VASP (PBEsol with hybrid band edges) predicts that 500 °C-annealed MoS2 with a WS2 content of 10% and tantalum doping of 10^20.59 cm⁻³ (growth conditions: 1100 °C, anion share 0.7, 10^−2 bar hydrogen) (remark: hydrogen from H2 or its compound with the anion, whichever gives it the lower chemical potential) has a log10 of the holes per cm³ of 20.59, a log10 of the solubility per cm³ of 20.59 and a supersaturation of -0.00169 eV.
As measured, EuCd2P2 (P-3m1) has a saturation moment per atom of 1.38 μB (trigonal CaAl2Si2-type, 1.8 K, magnetometry). r2SCAN meta-GGA gives EuCd2P2 in No. 164 (remark: the magnetic order is undecided) a largest atomic moment of 6.83 μB, a magnetisation of 0.70 T, a size of the spin polarisation at Fermi level of 99 % and a lead of parallel spins over the best other order of 2 meV per magnetic atom.
r²SCAN+rVV10 predicts that scandium thiophosphate (ScPS4) in No. 2 has a magnetic moment of 0.00 μB/atom.
HSE06 hybrid DFT predicts that HgZn2F6 in No. 62 has a calculated band gap of 4.26 eV.
r²SCAN+rVV10 predicts that CsIrPtGe3 in No. 156 has a calculated band gap of 0.00 eV.
DFT (PBE) predicts that the (0001) surface of KTh2Si6 in No. 191 has a work function of 1.59 eV.
r²SCAN+rVV10 predicts that SnOBr2 in No. 12 has a magnetic moment of 0.00 μB/atom.
r²SCAN+rVV10 predicts that Bi2ThO4S in No. 166 has a magnetic moment of 0.00 μB/atom.
r2SCAN meta-GGA predicts that MgGa3 in No. 221 has a density of 5.45 g/cm³, a cohesive energy of 2.60 eV/atom and a states at Fermi level of 0.299 per eV per atom.
r²SCAN, with faces that PET-OMat relaxed and DFT didn't predicts that La2Os2I in No. 187 (face: (0 0 1)) has a formation energy of a 5 nm particle, from slabs that a learned potential alone relaxed of -0.565 eV per atom.
r2SCAN meta-GGA gives calcite-type indium borate in No. 167 a density of 5.49 g/cm³, an energy above competing phases of -90 meV/atom and a cohesive energy of 5.71 eV/atom.
VASP (PBEsol) predicts that 4H-SiC, doped with 10^19.5 cm⁻³ Al and 10^19 cm⁻³ N, grown at 1600 °C with anion share 1 has a log10 of the holes per cm³ of 18.41, an acceptor level of 0.160 eV, a log10 of the compensating charge per cm³ of 18.69, a log10 of the solubility per cm³ of 20.16 and a supersaturation of -0.321 eV.
Our DFT code (PBEsol) predicts that Si: silicon with 1 C and 2 N added, and 1 Si removed, structure b2246a has an energy from the start of -3.51 eV.
r2SCAN meta-GGA predicts that LaThPbSb in No. 25 has a density of 8.41 g/cm³, an energy above competing phases of 12 meV/atom, a cohesive energy of 4.81 eV/atom and a states at Fermi level of 0.22 per eV per atom.
r²SCAN+rVV10 predicts that L12 La3In in No. 221 has a largest atomic moment of 0.14 μB, a magnetisation of 0.06 T, a size of the spin polarisation at Fermi level of 15 % and a lead of parallel spins over the best other order of 0.9 meV per magnetic atom.
r²SCAN+rVV10 predicts that K3Cu3Se2S in Cmcm (anion: S) has an energy of hydrolysis to H2S of -0.08 eV per H₂O.